Calculated properties

compound & space group & expt. & functional & bulk modulus B [GPa] \\
\hline
bismuth silicon oxide & #197 & bulk modulus = 63 GPa (powder, synchrotron X-ray diffraction under pressure) & DFT-PBEsol & 63 \\
chalcopyrite zinc silicon phosphide & - & bulk modulus = 97.5 GPa (powder) & vdW-DF2 & 70 \\
cubic tricobalt tetroxide & - & bulk modulus = 190 GPa & PBE0 & 234 \\
hcp zinc & - & bulk modulus = 70 GPa (polycrystal, 293 K) & r2SCAN+rVV10 & 87 \\
calcite CaCO3 & R-3c & bulk modulus = 76.8 GPa (calcite, isotropic polycrystal average) & r2SCANh & 84 \\
zinc-blende gallium phosphide & - & bulk modulus = 87.5 GPa (zinc blende, single crystal, single-crystal XRD in diamond anvil cell) & PET-OMat, Reuss's bound at 300 K, on a structure that the potential relaxed and DFT didn't & 73 \\
calcium tungstate & #88 & bulk modulus = 78 GPa & revPBE & 63 \\
wurtzite CdSe & P63mc & bulk modulus = 55 GPa & DFT-PBEsol & 52 \\
C15 TaV2 & Fd-3m & bulk modulus = 194 GPa (C15, 298 K) & DFT (LDA) & 223 \\
rhombohedral antimony(III) telluride & - & bulk modulus = 36.1 GPa (alpha, rhombohedral, powder, equation of state from earlier experiments) & optB86b-vdW, Reuss's bound, as under hydrostatic pressure & 34 \\
B2 nickel monoaluminide & #221 & bulk modulus = 158 GPa & PBE0 & 172 \\
NaSi3BO8 & #2 & bulk modulus = 69 GPa (reedmergnerite, single crystal, high-pressure X-ray diffraction) & vdW-DF-cx, Reuss's bound, as under hydrostatic pressure & 65 \\
BaMnF4 & Cmc21 & - & vdW-DF3-opt2, Reuss's bound, as under hydrostatic pressure & 51 \\
rhombohedral bismuth ferrite & #161 & bulk modulus = 100 GPa (powder, synchrotron XRD in a diamond anvil cell at room temperature) & revTPSS & 118 \\
rhombohedral bismuth telluride & - & bulk modulus = 28.1 GPa (powder, equation-of-state fit below 3.2 GPa) & vdW-DF-cx, Reuss's bound, as under hydrostatic pressure & 30 \\
zinc-blende AlP & F-43m & bulk modulus = 95 GPa & vdW-DF2 & 75 \\
chalcopyrite copper aluminum disulfide & - & bulk modulus = 99 GPa (chalcopyrite) & AM05 & 88 \\
CaIrO3 & Cmcm & bulk modulus = 180.2 GPa (powder, in situ x-ray diffraction under pressure) & RPBE & 144 \\
orthorhombic calcium zirconate & #62 & bulk modulus = 154 GPa (GdFeO3-type perovskite, isothermal, from high-pressure compression) & revTPSS & 155 \\
europium(II) fluoride & #225 & bulk modulus = 64.4 GPa (fluorite, 300 K, adiabatic, ultrasonic pulse) & r2SCAN+D3 & 79 \\
half-Heusler TiNiSn & F-43m & bulk modulus = 124.9 GPa & PET-OMat, Reuss's bound at 300 K, on a structure that the potential relaxed and DFT didn't & 116 \\
rubidium tetrachlorocuprate & #64 & - & AM05 & 13 \\
delta-hafnium nitride & - & bulk modulus = 306 GPa (rock salt) & optB86b-vdW & 285 \\
β-GaS & P63/mmc & bulk modulus = 37 GPa & LAK, Reuss's bound, as under hydrostatic pressure & 41 \\